First-principles data

When Al2InP3 (P3m1) (-0.5% biaxial strain in the (0001) plane) is calculated with PET-MAD-S 1.6 (machine-learned potential), the mean atomic volume is 22.0 Å³/atom.

We ran optB88-vdW on SrBa2O3 (P-3m1) and found that its mean atomic volume is 19.9 Å³/atom.

We ran r2SCAN+D3(BJ) on Zn2MgTe3 (P-4m2) and found that its mean atomic volume is 29.7 Å³/atom.

We ran BLYP on SrClBr (P4/nmm) and found that its mean atomic volume is 33.9 Å³/atom.

We ran PBEsol on ZnCuTi2 (I4/mmm) and found that its mean atomic volume is 14.2 Å³/atom.

We ran PBEsol on Cu2Sc2Sr3O5Te2 (I4/mmm) and found that its mean atomic volume is 16.8 Å³/atom.

When RbCsTe2 (Pmc2_1) is calculated with PET-OMAD-S (machine-learned potential), the mean atomic volume is 40.4 Å³/atom.

When InZrLu2 (P4/mmm) is calculated with r2SCAN, the mean atomic volume is 25.4 Å³/atom.

When Cd3BeS4 (P-43m) (+0.5% biaxial strain in the (001) plane) is calculated with MACE-MPA-0+D3(BJ) (machine-learned potential), the mean atomic volume is 21.8 Å³/atom.

When Zn2CdMgTe4 (Amm2) is calculated with r2SCAN, the mean atomic volume is 31.5 Å³/atom.

We ran BEEF-vdW on hexagonal GaN (+1% biaxial strain in the (11-20) plane) and found that its mean atomic volume is 12.1 Å³/atom. In the lab, unstrained GaN (P63mc) shows a volume of 11.52 Å³/atom (diffraction).

We ran MACE-MPA-0 (machine-learned potential) on Cu4Pd (I4/m) and found that its mean atomic volume is 12.8 Å³/atom. Experimentally, Cu4Pd (P42/m) has a volume of 12.44 Å³/atom (diffraction).